Computed values

ferroelectric LiNbO3(11-20) surface (space group R3c), 10.3 Å film | PBE | calculated minimum direct band gap 3.103 eV [experiment: bulk LiNbO3 (R3c): smallest direct gap 4.12 eV (optical absorption)]
strontium niobium oxide (SrNb3O6) (space group R3m) | AM05 | near-Fermi-level density of states (DOS, window half-width ≈ 0.4 eV) 0.443 states/eV per atom
rhombohedral GeTe(11-20) surface, 12.5 Å film | HSE06@PBE | calculated bandgap 0.97 eV [experiment: bulk GeTe (R3m): optical gap 0.8 eV (crystalline, approximate absorption edge, probably Burstein-shifted above the true gap)]
W2Se3Te (space group P3m1), neutral selenium-site vacancy (V_Se) (site 1 of 3), 24-atom cell, from the pure elements | PET-OMat-S (machine-learned potential) (remark: doubtful: it includes the strain energy of another functional's geometry) | ΔEf 3.20 eV
hafnium titanium tin sulfide (Hf2TiSnS8) (space group Pm), 2D sheet, 2 layers | PBE+D3(BJ) | ⟨dNN⟩ 2.494 Å | vertical distance between the top and bottom atoms 8.830 Å | average spacing between neighboring layers 5.758 Å
CoAuAs2S2(100) surface (space group P2_1), 5.9 Å film | PBE | near-Fermi-level density of states (DOS, window half-width ≈ 0.2 eV) 0.625 states/eV per atom
SiGe11 (space group P3m1), indium replacing silicon (In_Si), 1 in 4 | PET-OMat-S (machine-learned potential) | substitution energy 0.61 eV
In5GaSbPAs4 (space group Pm) | PBE | mass density 5.203 g/cc | ⟨dNN⟩ 2.621 Å | length of lattice vector a 7.552 Å | lattice parameter b 4.339 Å | unit-cell parameter c 10.68 Å | β angle of the conventional unit cell 90.10 degrees
lanthanum yttrium niobium oxide (LaY5Nb2O14) (space group C2/m) | LDA (remark: doubtful: the cell and its end members may not have kept one structure) | ΔE_mix vs. Cmcm La3NbO7 and Cmcm Y3NbO7 -18.06 meV/atom
tin molybdenum sulfide (SnMoS4) (space group Cm), 2D sheet, 1 layer | LDA | ΔHf -0.49 eV atom⁻¹
filled skutterudite LaFe4P12, neutral phosphorus-site vacancy (V_P), 34-atom cell, from the pure elements | revTPSS (remark: doubtful: it includes the strain energy of another functional's geometry) | ΔEf 3.37 eV
Cr2SeTe (space group P-3m1), neutral selenium on the tellurium site (Se_Te), 32-atom cell | LDA | near-Fermi-level density of states (DOS, window half-width ≈ 0.4 eV) 0.537 states/eV per atom | spin polarisation in the vicinity of the Fermi level 63.54 % | M_tot per cell 62.95 μ_B | largest on-site spin moment 4.179 μ_B
calcium chloride (CaCl2) (space group Fm-3m), (311) surface plane, 10.0 Å film | revPBE | calculated bandgap 5.45 eV [experiment: bulk CaCl2 (Pnnm): band gap 10.5 eV (single crystal, XPS and quantum yield)]
MgCdTe2 (space group P3m1), Bi substituting for Mg, 1 in 9 | PBEsol (remark: doubtful) | substitution energy 2.84 eV
titanium tin molybdenum selenide (Ti2Sn2MoSe10) (space group C2) | LDA | near-Fermi-level density of states (DOS, window half-width ≈ 0.4 eV) 0.487 states/eV per atom
indium gallium nitride (InGa2N3) (space group Cm) | PBE | calculated bandgap 0.79 eV
RuCoIrNiSi8 (space group P2/m) | PET-OMat-S (machine-learned potential) | cell volume per atom 14.3 Å³ per atom
FeNi3ZnAl3 (space group P4mm) | SevenNet-0 (machine-learned potential) | C44 78.90 GPa | Voigt-Reuss-Hill Poisson ratio ν_VRH 0.369 | polycrystalline longitudinal elastic wave velocity vl 6.055 km/s | polycrystalline shear wave velocity 2.761 km/s | elastic Debye temperature θD 405.2 K
double perovskite Ba2CaOsO6(110) surface, 11.9 Å film | PBE | ⟨dNN⟩ 2.137 Å | height difference between the highest and lowest nuclei in the film 11.26 Å | minimum atomic pair distance r_min 1.806 Å
CsSbO3 (space group Pm-3m) | PBEsol | G_VRH 93.46 GPa | Young's modulus (Voigt–Reuss–Hill average) 225.4 GPa | C11 246.3 GPa | C12 68.54 GPa | C44 96.63 GPa | Voigt-Reuss-Hill Poisson ratio ν_VRH 0.206
In2NAs (space group Pmn21), S substituting for As, under +2.4% of biaxial strain in the (001) plane (on the ordered crystal's own axes), 12.5% S | PBEsol | calculated E_LUMO − E_HOMO 0.000 eV
Zn2Hg2S3Se (space group Pmm2), neutral sulfur on the selenium site (S_Se), 32-atom cell, from the pure elements | PBE | ΔEf -0.05 eV
Sn4SSeTe2 (space group P2/m), neutral S vacancy, under -1.5% of biaxial strain in the (001) plane (on the ordered crystal's own axes), 32-atom cell, from the pure elements | LDA | ΔEf 2.34 eV
tetragonal PbTiO3 (space group P4mm), neutral lead-site vacancy (V_Pb), under +0.5% of biaxial strain in the (001) plane, 30-atom cell | LDA | calculated largest energy gap near the Fermi level 2.045 eV | calculated E_LUMO − E_HOMO 0.000 eV
orthorhombic Cu2GeSe3 (space group Imm2), (010) surface, 5.9 Å film | PBE | calculated bandgap 0.00 eV [experiment: bulk Cu2GeSe3 (Imm2): band gap 0.78 eV (direct)]
wurtzite ZnO(10-10) surface, 8.4 Å film | PBE+rVV10L | E_vac − E_CBM 4.81 eV [experiment: electron affinity 4.6 eV ((10-10) face)]
epsilon-FeSi (space group P2_13), germanium replacing silicon (Ge_Si), 1 in 16 | r²SCAN | calculated largest energy gap near the Fermi level 0.306 eV | calculated E_LUMO − E_HOMO 0.306 eV [experiment: undoped FeSi (P213): band gap 0.04 eV (approximate, correlated semiconductor, low-temperature gap)]
gallium aluminum nitride (GaAl3N4) (space group P-43m), lead replacing aluminum (Pb_Al), 1 in 12 | PBEsol | length of lattice vector a 4.467 Å | mean distance between the dopant and its 4 nearest neighbours 2.243 Å | change in cell volume per atom 4.180 %
TiSnSi8C10 (space group Pm) | AM05 | calculated bandgap 1.23 eV
yttrium gallium oxide (YGaO3) (space group R-3c) | PBEsol | electron effective mass 0.51 mₑ
PbC2O4 (space group P-1), 2D sheet, 1 layer | PBE (remark: doubtful: it includes the strain energy of another functional's geometry) | ΔHf -1.23 eV atom⁻¹
rock salt PbTe(110) surface (space group Fm-3m), 9.1 Å film | r²SCAN | E_vac − E_CBM 3.77 eV [experiment: PbTe (cubic, Fm-3m): electron affinity 4.6 eV (298 K)]